compound & space group & case & method & remark & result & experimental value \\
\hline
ordered Ta0.5Nb0.5Ru3 & P4/mmm, #123 & biaxially strained by +1.5% in the (100) plane & DFT (PBEsol) & - & volume 14.5 Å³ per atom & - \\
CdPbSeTe & P3m1, #156 & - & DFT (PBE) & - & volume 38.7 Å³ per atom & - \\
Cs4HgCdTe2 & R-3m, #166 & biaxially strained by +2% in the (0001) plane & DFT (PBE) & doubtful: the k-points may have missed a band edge, or a crossing of bands & electron effective mass 0.35 electron masses & - \\
MgZn7S6Se2 & P3m1, #156 & biaxially strained by +1.5% in the (0001) plane & r2SCAN meta-GGA & - & electron effective mass 0.18 electron masses & - \\
InAlB2Sb4 & Cm, #8 & biaxially strained by -2% in the (001) plane & PET-OMAD-S (machine-learned potential) & - & volume 23.7 Å³ per atom & - \\
BaLiTeF & P4/nmm, #129 & - & DFT-LDA & - & bulk modulus 43 GPa & - \\
Cd4S3Se & Pmm2 & - & PBEsol0 & - & computed smallest direct gap 2.181 eV & - \\
ZnPbO2 & P4mm, #99 & [100] axis strained uniaxially by -2% & optB88-vdW & - & volume 16.2 Å³ per atom & - \\
ordered In0.25Ga0.75Te & P3m1, #156 & - & PBE+D3 & - & volume 32.4 Å³ per atom & - \\
PtSTe & - & freestanding sheet & DFT (PBE) & - & density of states within about 0.2 eV of the Fermi level 0.990 states/eV per atom & - \\
SnMoSe3Te & P3m1, #156 & - & PBE+D3(BJ) & - & volume 23.5 Å³ per atom & - \\
PdPtTe2 & P-3m1 & at 4 GPa & DFT (PBEsol) & - & density of states within about 0.2 eV of the Fermi level 0.510 states/eV per atom & - \\
SnMoS3Se & P3m1, #156 & - & DFT-LDA & doubtful: it includes the strain energy of another functional's geometry & formation energy -0.43 eV per atom & - \\
Au3Cu3Sn2 & Amm2 & +2.25% shear strain between [001] and [100] & r2SCAN meta-GGA & - & density of states within about 0.2 eV of the Fermi level 0.244 states/eV per atom & - \\
ordered Sn0.5Si0.5C & P63mc, #186 & P3m1 configuration, 50% heteroatomic pairs & HSE06 hybrid DFT & - & computed band gap 2.43 eV & - \\
NbMoO5 & Amm2, #38 & - & DFT (PBEsol) & - & formation energy -2.36 eV per atom & - \\
MoSeTe & - & sheet, -0.75% biaxial strain in its plane & rSCAN & doubtful & electron affinity 4.91 eV & - \\
CuPt-ordered Ga0.5Al0.5As & R3m, #160 & - & DFT (PBEsol) & - & shear modulus (Hill average) 41.21 GPa; Young's modulus (Hill average) 103.5 GPa; Poisson's ratio (Hill average) 0.256; Vickers hardness (empirical estimate) 6.222 GPa; longitudinal speed of sound in a polycrystal 5.287 km/s & - \\
CrTiCN & Pmmm & +4.5% shear strain between [010] and [001] & r2SCAN meta-GGA & - & magnetic moment 0.00 μB per atom & - \\
AuNiSn2 & P-31m & - & LAK & doubtful: it includes the strain energy of another functional's geometry & formation energy 0.07 eV per atom & - \\
InScO3 & R3c & at 15 GPa & CHGNet 0.3.0 (machine-learned potential) & - & volume 11.6 Å³ per atom & - \\
ordered Ta1.5Nb0.5S5 & P4mm, #99 & - & DFT (PBE) & - & volume 34.5 Å³ per atom & - \\
InCoTeSe & P3m1, #156 & - & PET-OMat-S (machine-learned potential) & - & elastic constant C44 12.52 GPa; Poisson's ratio (Hill average) 0.280; longitudinal speed of sound in a polycrystal 2.832 km/s; transverse speed of sound in a polycrystal 1.566 km/s; elastic Debye temperature 181.8 K & - \\
InI & - & freestanding sheet & r2SCAN meta-GGA & - & electron affinity 2.52 eV & - \\
B1 LaSe & - & - & DFT (PBEsol) & - & lattice constant a 6.020 Å; density 6.632 g/cm³; mean distance to the nearest neighbour 3.010 Å & a = 6.066 Å (NaCl type) \\
PtNi6CuAl8 & Pmmm & - & SevenNet-l3i5 (machine-learned potential) & - & volume 12.5 Å³ per atom & - \\
Cr3Mn5O12 & R-3, #148 & - & PBE+U & - & lattice constant a 10.51 Å; lattice constant c 6.449 Å & - \\
BaSr2Hf3O9 & P4/mmm, #123 & - & AM05 & - & hole mass (harmonic mean over directions) 1.272 m_e & - \\
Li2TiWO6 & R3, #146 & - & DFT (PBEsol) & - & hole mass (harmonic mean over directions) 1.889 m_e & - \\
MnO & R-3m & -1.5% biaxial strain in the (0001) plane & DFT (PBEsol) & - & strain normal to the (0001) plane 1.794 % & - \\
ZnSe & Fm-3m, #225 & - & DFT (PBEsol) & - & volume 18.4 Å³ per atom & ZnSe (F-43m): volume 22.76 Å³/atom (diffraction) \\
GaAl2NSb2 & P3m1, #156 & - & PET-MAD-S 1.6 (machine-learned potential) & without LO-TO splitting & highest zone-center phonon 590 cm⁻¹ & - \\